{"formula": "CoIrW2", "sg": "Pmmm", "xc": "PET-OMat-S (machine-learned potential)", "isotropic shear modulus μ (Hill approximation) [GPa]": 119.3, "Hill-averaged Young's modulus [GPa]": 314.4, "Poisson's ratio (Voigt–Reuss–Hill average)": 0.318, "longitudinal wave velocity of the polycrystalline aggregate [km s⁻¹]": 4.979, "shear sound speed (polycrystalline) [km s⁻¹]": 2.575, "θD from elastic constants [K]": 353.8}
{"formula": "Ga2SSe2", "sg": "I41md", "xc": "PET-OMat-S (machine-learned potential)", "mean atomic volume [Å³/atom]": 28.8}
{"formula": "In4PSb3", "sg": "Cm", "case": "-1% strain applied along the [001] axis", "xc": "HSE06 hybrid DFT", "strain energy [meV atom⁻¹]": 0.865, "applied uniaxial stress (σ > 0 for tension) [GPa]": -0.801}
{"formula": "Cd3Se7Zn4", "sg": "R3m", "xc": "Stillinger-Weber (force field)", "bulk modulus [GPa]": 61}
{"formula": "As2BaHf", "sg": "P63/mmc", "xc": "optB88-vdW", "remark": "without LO-TO splitting", "highest phonon wavenumber at q = 0 (without LO–TO splitting) [1/cm]": 196}
{"formula": "AuNi4Sc", "sg": "F-43m", "case": "+3.6% strain applied along the [111] axis", "xc": "SOGGA", "remark": "without LO-TO splitting", "highest phonon wavenumber at q = 0 (without LO–TO splitting) [1/cm]": 371}
{"formula": "Pb2HgSeS2", "sg": "C2/c", "xc": "GGA-PBEsol", "remark": "without LO-TO splitting", "highest phonon wavenumber at q = 0 (without LO–TO splitting) [1/cm]": 233}
{"formula": "Mo4W5", "sg": "I4/mmm", "case": "(100) biaxial strain, ε = -3%", "xc": "optB88-vdW", "mean density of states in a window of roughly ±0.2 eV centred on EF [states/eV per atom]": 0.558}
{"formula": "CuIn5Zr", "sg": "P4/mmm", "xc": "GGA-PBEsol", "computed energy band gap [eV]": 0.00}
{"formula": "Ir2PbGe", "sg": "P-6m2", "xc": "rev-vdW-DF2", "remark": "doubtful", "mean density of states in a window of roughly ±0.4 eV centred on EF [states/eV per atom]": 0.471}
{"formula": "HfIrRuTl", "sg": "F-43m", "xc": "r2SCAN meta-GGA", "formation energy [eV per atom]": -0.37}
{"formula": "gray antimony (Sb)", "case": "(10-10) biaxial strain, ε = -1.5%", "xc": "HSE06 hybrid DFT", "computed energy band gap [eV]": 0.00, "experimental value": "unstrained Sb (amorphous): band gap = 0.1 eV"}
{"formula": "BiBr6Fr", "sg": "R-3", "xc": "HSE06 hybrid DFT", "formation energy [eV per atom]": -0.79}
{"formula": "CdZn3O4", "sg": "R3m", "case": "-2.4% biaxial strain in the (11-20) plane, other dimensions held", "xc": "HSE06 hybrid DFT", "computed energy band gap [eV]": 1.69, "experimental value": "CdZn3O4 (alloy, P63mc): band gap = 2.46 eV (film, near-band-edge luminescence)"}
{"formula": "BaSSe3Sr3", "sg": "Pmmm", "xc": "HSE06 hybrid DFT", "remark": "doubtful: it includes the strain energy of another functional's geometry", "excess enthalpy over a mechanical mixture of Pmmm Ba4SSe3 and Pmmm Sr4SSe3 [meV atom⁻¹]": 15.50}
{"formula": "ClF7Mg4", "sg": "Pm", "xc": "PET-MAD-S 1.6 (machine-learned potential)", "mean atomic volume [Å³/atom]": 13.7}